Task: estimate the DFT-PBE result for Ruddlesden–Popper Sr₂FeO₃F (under biaxial strain of -0.5% in the (001) plane) (remark: doubtful).
Answer: density of states within about 0.4 eV of the Fermi level 0.282 states/eV per atom, spin polarisation near the Fermi level -62.80 % and energy relative to the unstrained cell 0.812 meV/atom

Task: estimate the PW91 result for rock-salt ZnO in Fm-3m (+2% uniaxial strain along [110]).
Answer: energy relative to the unstrained cell 1.764 meV/atom and uniaxial stress, positive in tension 3.265 GPa

Task: estimate the DFT-PBE result for LaScO3 in C2/m (remark: doubtful).
Answer: electron effective mass 2.93 m_e

Task: estimate the DFT-HSE06 result for a two-dimensional (2D) nanosheet of InGaSSe.
Answer: calculated band gap 2.21 eV

Q: What does PBE+D3(BJ) give for Ca2H2ClBr in P4mm (-1% biaxial strain in the (001) plane)?
A: The static dielectric constant is 8.8.

Task: estimate the DFT-PBE result for Mn3Ge5As6 in I-4.
Answer: formation energy 0.10 eV/atom

Task: estimate the PET-OMat-S (machine-learned potential) result for In₂BSb₃ in Imm2, #44.
Answer: volume 29.4 Å³/atom

Task: estimate the MACE-MPA-0 (machine-learned potential) result for ordered Zr₀.₇₅Hf₀.₂₅O₂ in P4̄m2, #115.
Answer: volume 11.6 Å³/atom

Task: estimate the DFT (LDA) result for In₆Se₇ in P2₁/m, #11.
Answer: volume 24.7 Å³/atom
When In6Se7 (P21) is measured, the volume is 25.55 Å³/atom (diffraction).

Task: estimate the PET-OMAD-S (machine-learned potential) result for In₂GaN₂As in P3m1, #156.
Answer: volume 17.6 Å³/atom

Task: estimate the DFT-PBE result for Ba4InNbO8 in C2/m (remark: doubtful).
Answer: electron effective mass 2.21 m_e

Task: estimate the DFT-PBE result for a two-dimensional (2D) nanosheet of FeNbS₄ (remark: not the ground state).
Answer: work function 5.54 eV

Task: estimate the r²SCAN+rVV10 result for ordered W₀.₅Mo₀.₅O₂ in P6̄m2, #187.
Answer: elastic constant C13 13.38 GPa, elastic constant C33 63.09 GPa, elastic constant C44 13.70 GPa and Poisson's ratio (Hill average) 0.264

Q: What does DFT-r2SCAN give for AlB2P2As in P3m1 (+2% biaxial strain in the (10-10) plane)?
A: The density of states within about 0.2 eV of the Fermi level is 0.109 states/eV per atom, the energy relative to the unstrained cell is 10.42 meV/atom and the mean in-plane stress, positive in tension is 5.360 GPa.

Task: estimate the r²SCAN+D3(BJ)-ATM result for trigonal Te in P3₁21, #152.
Answer: elastic constant C33 68.53 GPa, elastic constant C44 30.19 GPa, Poisson's ratio (Hill average) 0.218, longitudinal speed of sound in a polycrystal 2.582 km/s, transverse speed of sound in a polycrystal 1.550 km/s and elastic Debye temperature 156.5 K
As measured, Te (P3121) has a C33 of 71 GPa (single crystal), a C44 of 31.3 GPa (single crystal, 295 K, sound velocity), a Poisson's ratio of 0.33 (hexagonal), a longitudinal speed of sound of 2610 m/s, a transverse speed of sound of 1.41 km/s (polycrystal, 98% dense, ultrasonic pulse-echo) and a Debye temperature of 153 K (low-temperature value).

Q: What does vdW-DF-C09 give for a two-dimensional (2D) nanosheet of VOCl?
A: The work function is 5.29 eV.

Q: What does DFT (LDA) give for Ti₈CN₃ in C222, #21?
A: The density of states within about 0.4 eV of the Fermi level is 0.504 states/eV per atom.

Task: estimate the BLYP result for CoAl in R3̄m, #166 (without spin polarization).
Answer: volume 12.7 Å³/atom

Q: What does PBE+U give for Mn₃Sn₃SiO₈ in Cmc2₁, #36?
A: The formation energy is -1.87 eV/atom.

Task: estimate the DFT-PBEsol result for wurtzite-derived MgGeN₂ (under biaxial strain of +0.75% in the (001) plane).
Answer: energy relative to the unstrained cell 1.273 meV/atom and mean in-plane stress, positive in tension 2.432 GPa

Task: estimate the revPBE result for Sn₂N₂S in Immm, #71 (remark: without LO-TO splitting).
Answer: highest zone-center phonon 661 cm-1

Task: estimate the DFT-PBEsol result for a two-dimensional (2D) nanosheet of ordered W₀.₅Mo₀.₅Se₂ (biaxially strained in plane by +3%).
Answer: energy relative to the unstrained cell 23.60 meV/atom and mean in-plane stress, positive in tension 3.927 N/m

Task: estimate the DFT-PBE result for Ti₅C₂N₃ in I4/mmm, #139.
Answer: density of states within about 0.2 eV of the Fermi level 0.336 states/eV per atom

Q: What does DFT-PBEsol give for Nb₃CS₂ in P3̄m1, #164 (pressure: 12 GPa)?
A: The change in volume is -5.298 %.

Task: estimate the DFT-PBEsol result for ZrCrN2 in P4/mmm (on the lattice of ZrTiN2).
Answer: magnetic moment 0.72 μB/atom

Task: estimate the DFT-PBEsol result for Ga₂NP in P3m1, #156.
Answer: volume 15.5 Å³/atom

Task: estimate the DFT-PBE result for CoNiCuAl₃ in Pm, #6 (under biaxial strain of -0.75% in the (010) plane).
Answer: magnetic moment 0.10 μB/atom

Task: estimate the DFT (LDA) result for NaTaSO2 in P4/mmm (-1% biaxial strain in the (110) plane).
Answer: volume 14.7 Å³/atom

Q: What does DFT-PBEsol give for L10 PdAu?
A: The volume is 15.9 Å³/atom.

Task: estimate the SevenNet-0+D3(BJ) (machine-learned potential) result for ZrRuN₂ in R3̄m, #166.
Answer: lowest optical phonon at the zone centre (negative if imaginary) -167.9 cm⁻¹

Task: estimate the DFT-r2SCAN result for ordered In₁.₅Al₀.₅O₃ in R3, #146 (under biaxial strain of +1.5% in the (112̄0) plane) (remark: doubtful).
Answer: hole mass (harmonic mean over directions) 2.402 m_e

Task: estimate the DFT-PBEsol result for TiSiO4 in Cmmm.
Answer: electron effective mass 0.83 m_e